Calculated properties

Al4P2BiSb [#25], ε_[010] = -2.4%, uniaxial by PBEsol => volume 24.7 Å³/atom
Co2Fe3 [#69], under biaxial strain of +0.75% in the (001) plane by LDA => density of states within about 0.2 eV of the Fermi level 1.315 states/eV per atom, spin polarisation near the Fermi level -34.07 %, largest spin moment on one atom 2.383 μB
Ga2YLaO6 [#121] by SevenNet-l3i5 (machine-learned potential) => volume 11.7 Å³/atom
Co7Mo3Ti3 [#160], under biaxial strain of +0.75% in the (11-20) plane by r2SCAN => strain normal to the (11-20) plane -0.535 %
ordered Sn0.25Si0.75O2 [#65], same cell size and shape as GeSi3O8 by r2SCAN => mean electron effective mass 0.42 m_e
CrTiZrC [#187] by PET-OMat-S (machine-learned potential) => elastic constant C44 40.60 GPa
Pd2Co3 [#139], opposite spins on successive (110) layers by PBEsol => density 10.70 g/cm³, mean distance to the nearest neighbour 2.488 Å
ordered In0.5Ga0.5P0.5As0.5 [#6], under biaxial strain of -3% in the (100) plane by LDA => energy relative to the unstrained cell 21.68 meV/atom, mean in-plane stress, positive in tension -5.111 GPa
zinc-blende CdSe [F-43m], at 6 GPa by Stillinger-Weber (force field) => volume 25.1 Å³/atom; vs experiment: CdSe (P63mc) at ambient pressure: volume 28.05 Å³/atom (diffraction)
ordered Ga0.5Al0.5Sb [#8], Cm ordering, 56% unlike pairs by HSE06@PBE => calculated band gap 1.15 eV
GeSe, two-dimensional structure, biaxial strain ε∥ = -1% by PW91 => electron affinity 3.42 eV
Nb5MoN6 [Amm2] by PBE => lattice constant a 5.563 Å, lattice constant b 2.968 Å, lattice constant c 15.42 Å, density 8.407 g/cm³, mean distance to the nearest neighbour 2.195 Å, shortest distance from Nb to its first shell of neighbours 2.192 Å
rock-salt ZrN [#225] by RPBE => density of states within about 0.2 eV of the Fermi level 0.348 states/eV per atom, mean Fermi velocity 9.837 10⁵ m/s
alpha-quartz GeO2 [#152] by PET-MAD-S 1.6+D3(BJ) (machine-learned potential) => volume 13.4 Å³/atom; vs experiment: volume 13.53 Å³/atom (diffraction)
ordered Hf0.25Ti0.75O2 [#65], under biaxial strain of +3% in the (100) plane by optB88-vdW => hole mass (harmonic mean over directions) 2.362 m_e
GeSi2N4 [#6], ε_[001] = -2%, uniaxial by GFN1-xTB (tight binding) => mean electron effective mass 0.83 m_e
PaYO4 [#141], under biaxial strain of +3% in the (001) plane by r2SCAN+D3(BJ) => volume 13.3 Å³/atom
YHF2 [#123] by PBEsol => mean electron effective mass 1.81 m_e
ordered Cd0.25Zn0.75O [#8], (100)-plane biaxial strain: +2%, cell clamped out of plane by PBEsol => calculated smallest direct gap 0.243 eV; vs experiment: Cd0.25Zn0.75O (alloy, P63mc): band gap 2.46 eV (film, near-band-edge luminescence)
YCs2AsSe [#187], under biaxial strain of -1% in the (0001) plane by SevenNet-l3i5+D3(BJ) (machine-learned potential) => energy relative to the unstrained cell 2.107 meV/atom, mean in-plane stress, positive in tension -0.782 GPa
MnFe3Ni4 [P2/m], +1.5% biaxial strain in the (001) plane by MEAM (force field) => energy relative to the unstrained cell 4.769 meV/atom, mean in-plane stress, positive in tension 4.254 GPa
B2 AlNi [#221] by PBE => density 5.876 g/cm³, mean distance to the nearest neighbour 2.505 Å, lattice constant a 2.893 Å, mean distance from the Ni site to its 12 nearest neighbours 2.635 Å; vs experiment: density 5.9 g/cm³ (B2, approximate), a = 2.887 Å (B2)
beta-Si3N4 [#176], under biaxial strain of -1.5% in the (0001) plane by HSE06@PBE => calculated smallest direct gap 5.822 eV; vs experiment: unstrained Si3N4 (γ, spinel, Fd-3m): band gap 5.05 eV (direct)
AlScBi2O6 [#123] by CHGNet 0.3.0 (machine-learned potential) => volume 12.2 Å³/atom
ordered Cs3Cd0.5Zn0.5Br5 [#121] by PBE => formation energy -1.62 eV/atom
ReWS4, two-dimensional structure, biaxial strain ε∥ = +2% by PBEsol => work function 4.35 eV
GeSb2Se2Te2, two-dimensional structure, biaxial strain ε∥ = +1.5% by PBE (remark: doubtful) => electron affinity 5.47 eV
AlAgCo [#216] by r2SCAN (remark: not the ground state) => density of states within about 0.2 eV of the Fermi level 0.950 states/eV per atom, mean Fermi velocity 3.806 10⁵ m/s, spin polarisation near the Fermi level -59.60 %, largest spin moment on one atom 1.973 μB
NiMnP [#189], under biaxial strain of +0.8% in the (11-20) plane by PBEsol => net magnetic moment 0.75 μB/atom
cubic SrTiO3 [Pm-3m], -1.2% uniaxial strain along [111] by PBEsol => lattice constant a 3.888 Å, density 5.184 g/cm³, mean distance to the nearest neighbour 2.102 Å, shortest distance from Ti to its first shell of neighbours 1.944 Å, longest distance from Ti to its first shell of neighbours 1.944 Å, mean transverse strain 0.299 %; vs experiment: unstrained SrTiO3 (Pm-3m): density 5.1 g/cm³ (synthetic, specific gravity); unstrained SrTiO3 (perovskite, Pm-3m): a = 3.905 Å (298 K)
ZrPbO3 [#99] by PET-MAD-S 1.6 (machine-learned potential) (remark: without LO-TO splitting) => highest zone-center phonon frequency 554 cm-1
ordered InP0.5As0.5 [#115], at a pressure of 2 GPa by PBE => volume 27.3 Å³/atom